* Zr2HfN3 (P-3m1): PBE V/N 12.0 Å3/atom
* Ti2Ag (I4/mmm): PBEsol V/N 16.6 Å3/atom
* CuAl2 (P-3m1): MACE-MPA-0 (machine-learned potential) V/N 14.7 Å3/atom; vs experiment: CuAl2 (I4/mcm): volume = 14.96 Å³/atom (diffraction)
* YGaPb (F-43m): PET-OMAD-S (machine-learned potential) V/N 26.8 Å3/atom
* Au5Pd (R32): r2SCAN+D3(BJ)-ATM+SOC V/N 16.8 Å3/atom
* NbFeSb (F-43m): r2SCAN V/N 17.3 Å3/atom
* GaAlSb2 (P-4m2), external pressure of 6 GPa: PBEsol V/N 26.4 Å3/atom
* Sn3SiO8 (Immm): PBEsol V/N 11.1 Å3/atom
* ZrNCl (R-3m), at 1.5 GPa: PBE+D3(BJ) V/N 16.7 Å3/atom; vs experiment: ZrNCl (R-3m) at ambient pressure: volume = 17.29 Å³/atom (diffraction)
* hexagonal close-packed Ru, external pressure of 9 GPa: EAM (force field) V/N 13.4 Å3/atom; vs experiment: Ru (P63/mmc) at ambient pressure: volume = 13.55 Å³/atom (diffraction)
* L21 ScPd2In: vdW-DF2 V/N 19.5 Å3/atom
* LaAg3B2 (P6/mmm): PBEsol V/N 15.5 Å3/atom